IrPt6Ag in P4/mmm was studied in HSE, where its volume per atom equals 15.2 Å^3/atom.
tetragonal TiTa in No. 129 was studied in vdW-DF3-opt1, where its volume per atom equals 17.1 Å^3/atom.
Within PET-OMat-S+D3(BJ) (machine-learned potential), W2S3Te in P2/m is found to have a volume per atom of 19.3 Å^3/atom.
monoclinic CsGaO2 in No. 12 was studied in SevenNet-0 (machine-learned potential), where its volume per atom equals 15.5 Å^3/atom.
orthorhombic KTlInF7 in No. 38 was studied in PET-MAD-S 1.6 (machine-learned potential), where its volume per atom equals 15.7 Å^3/atom.
Within HSE, hexagonal Ag12AlGa5 in No. 189 is found to have a volume per atom of 17.0 Å^3/atom.
monoclinic ZrSnO4 in No. 15 was studied in SevenNet-0+D3(BJ) (machine-learned potential), where its volume per atom equals 11.8 Å^3/atom.
Within TM, orthorhombic Co6Zn2CdSi3 in No. 65 is found to have a volume per atom of 11.3 Å^3/atom.
Within PET-OMat-S (machine-learned potential), cubic RuFeAl2 in No. 225 is found to have a volume per atom of 12.9 Å^3/atom.
Within r²SCAN, Co5GaBC in Imm2 (remark: doubtful) is found to have a volume per atom of 9.7 Å^3/atom.
Within PET-MAD-S 1.6 (machine-learned potential), rhombohedral FrKI2 in No. 166 is found to have a volume per atom of 53.6 Å^3/atom.
NaLi2AgIn2Ga2S8 in C2 was studied in PET-OMAD-S (machine-learned potential), where its volume per atom equals 22.4 Å^3/atom.
In experiments on Ni3Se2 (R32), the volume is 15.21 Å³/atom (diffraction). heazlewoodite-type trinickel diselenide was studied in r²SCAN, where its volume per atom equals 14.9 Å^3/atom.
Within HSE, Cu2HgSiS2Se2 in P1 is found to have a volume per atom of 21.1 Å^3/atom.
Within MACE-MPA-0 (machine-learned potential), monoclinic ScIn2GaAl3N7 in No. 8 is found to have a volume per atom of 12.7 Å^3/atom.
tetragonal TaAg4 in No. 87 was studied in HSE, where its volume per atom equals 17.3 Å^3/atom.
Sn2InSbTe5 in Cmc21 was studied in rVV10, where its volume per atom equals 34.5 Å^3/atom.
Within MACE-MPA-0 (machine-learned potential), tetragonal RuCo8 in No. 139 is found to have a volume per atom of 11.3 Å^3/atom.
tetragonal SrIrGe3 in No. 107 was studied in SevenNet-0 (machine-learned potential), where its volume per atom equals 21.0 Å^3/atom.
orthorhombic Mg2NiS2O2 in No. 65 was studied in BEEF-vdW, where its volume per atom equals 13.5 Å^3/atom.
orthorhombic Li3Ca2Sc3 in No. 38 was studied in r²SCAN, where its volume per atom equals 26.4 Å^3/atom.
monoclinic Sc10Sb3As5Se2 in No. 6 was studied in HISS, where its volume per atom equals 21.8 Å^3/atom.
orthorhombic Ga5N3Se2S in No. 25 was studied in GGA-PBEsol, where its volume per atom equals 15.6 Å^3/atom.
Within r²SCAN, monoclinic BaAg2SnS2Se2 in No. 5 is found to have a volume per atom of 27.0 Å^3/atom.